Computed values

[PBE] tetragonal LuSi (I4_1/amd, no. 141): V/N = 20.0 Å3/atom
[r²SCAN] orthorhombic Re2AlSi3 (Amm2, no. 38): V/N = 13.2 Å3/atom
[r²SCAN] triclinic Pt4AgGe (P-1, no. 2): V/N = 15.6 Å3/atom
[r²SCAN] hexagonal La3CuGeSe7 (P6_3, no. 173): V/N = 26.0 Å3/atom [expt.: volume = 25.46 Å³/atom (diffraction)]
[r²SCAN] cubic Ba2YVO6 (Fm-3m, no. 225): V/N = 14.1 Å3/atom
[r²SCAN] t-BaSnF4: V/N = 17.4 Å3/atom
[r²SCAN] D03 LaMg3: V/N = 26.4 Å3/atom [expt.: volume = 26.16 Å³/atom (diffraction)]
[r²SCAN] orthorhombic Y5Ni2Pb (Cmcm, no. 63): V/N = 25.3 Å3/atom